Calculated properties

beta-GaLiO2 was studied in r2SCAN+rVV10, where its rigidity modulus μ of the isotropic aggregate equals 50.0 GPa, its isotropic modulus of elasticity E equals 128 GPa, its isotropic Poisson's ratio equals 0.283, its elastic constant C11 equals 183 GPa, its elastic constant C12 equals 76.7 GPa and its elastic constant C13 equals 59.9 GPa.
SbSBr in Pnma was studied in revPBE+D3, where its a-axis lattice constant equals 8.098 Å, its lattice constant b equals 3.914 Å and its c equals 9.551 Å. When SbSBr (Pnma) is measured, a = 8.2, b = 3.95, c = 9.7 Å (diffraction, on the paper's own axes).
Within r2SCAN, Cr2GeC MAX phase is found to have an a-axis lattice constant of 3.026 Å and a c of 12.041 Å. In the lab, it shows a = 2.954, c = 12.08 Å (MAX phase).
Within rVV10, InTlP2Se6 in P-1 is found to have a ΔH_f of -0.2 eV/atom.
β-FeSe in P4/nmm was studied in BEEF-vdW, where its speed of sound for longitudinal waves equals 2.47 km/s, its S-wave velocity V_S equals 1.55 km/s and its Debye temperature equals 149 K. Experimentally, it has a Debye temperature of 223 K (in the orthorhombic phase below about 90 K, from the low-temperature heat capacity, on a single crystal).
D022 Al3V in I4/mmm was studied in r2SCAN0, where its magnetic moment equals 0.0 μB/atom.
Within LDA, SnZnSb2 in I-42d is found to have a calculated bandgap energy of 0.0 eV. Experimentally, SnZnSb2 (I-42d) has a band gap of 0.4 eV (chalcopyrite, 298 K).
Within BEEF-vdW, tetragonal Mn2B is found to have a ΔH_f of -0.4 eV/atom. In the lab, it shows a formation enthalpy of -91.6 kJ/mol (tetragonal, 298 K).